DFT results

At the r2SCAN+D3(BJ) level, HfPtSSe3 (P3m1) (at 6 GPa) shows an electronic density of states near the Fermi level (within about 0.2 eV) of 0.118 states/eV per atom.
At the SCAN+rVV10 level, Al₂NP (R3m, #160) ((0001) biaxial strain, ε∥ = -3.6%, ε⊥ = 0) shows an elastic strain energy of 35.94 meV/atom and a mean biaxial stress (tension positive) of -10.85 GPa.
At the r²SCAN level, Mg₂CdZnO₄ (I4̄2m, #121) (remark: without LO-TO splitting) shows a highest optical phonon frequency at Γ of 532 cm^-1.
At the r²SCAN level, HfNbMo₂ (Pm, #6) (lattice fixed to that of TiNbMo₂) shows a room-temperature resistivity of 13 uOhm cm.
When NaAlSiO4 (nepheline, P63) is measured, the thermal conductivity is 1.75 W/(m K) (295 K). According to r²SCAN, NaAlSiO₄ (I4̄, #82) has a mean phonon thermal conductivity κph at a temperature of 300 K of 6.315 W/mK, a lattice thermal conductivity perpendicular to the c axis at 300 K of 6.819 W/mK, a c-axis lattice thermal conductivity at 300 K of 5.305 W/mK and a directionally averaged lattice thermal conductivity at 300 K without isotope scattering of 6.319 W/mK.
In the lab, unstrained PbTiO3 (P4mm) shows a volume of 12.68 Å³/atom (298 K, diffraction). According to r²SCAN, tetragonal perovskite lead titanium oxide (uniaxial strain ε = +1% along [100]) has an average volume per atom of 13 Å³ per atom.
At the PET-OMat-S (machine-learned potential) level, NaK₂I₃ (P3̄m1, #164) shows an E_f of -1.5 eV per atom.
According to optB88-vdW, Ag₂Te₂Se (C2/m, #12) has a minimum optical phonon frequency ω_min at the Γ point (imaginary modes negative) of 42.82 cm^-1.
At the HSE level, BaAgAuF₆ (C2, #5) (under +2.25% shear between [001] and [010]) (remark: without LO-TO splitting) shows a highest optical phonon frequency at Γ of 627 cm^-1.
According to rev-vdW-DF2, SnPtS4 (P-3m1) (+4.5% uniaxial strain along [1-100]) has a computed smallest direct gap of 1.052 eV.
According to r2SCAN+rVV10+SOC, RuAsSe (P2₁/c, #14) has an average volume per atom of 18 Å³ per atom.
At the PET-OMAD-S (machine-learned potential) level, MgZn₆In (P6̄m2, #187) (remark: without LO-TO splitting) shows a highest optical phonon frequency at Γ of 261 cm^-1.
At the GW (G0W0@HSE06) level, Ba₂LaTaO₆ (I4/m, #87) shows a computed smallest direct gap of 5.657 eV.
At the r²SCAN level, CuGa₃P₂S₂ (P4̄m2, #115) shows an average volume per atom of 19 Å³ per atom.
According to PET-OMAD-S (machine-learned potential), Hf₄Au₄InGa₃ (P4̄3m, #215) (pressure: 2 GPa) has an average volume per atom of 20 Å³ per atom.
At the BLYP level, TiAuZn₂ (P4/mmm, #123) shows an electronic density of states near the Fermi level (within about 0.2 eV) of 1.023 states/eV per atom and a Fermi-surface average of vF of 3.406 10⁵ m/s.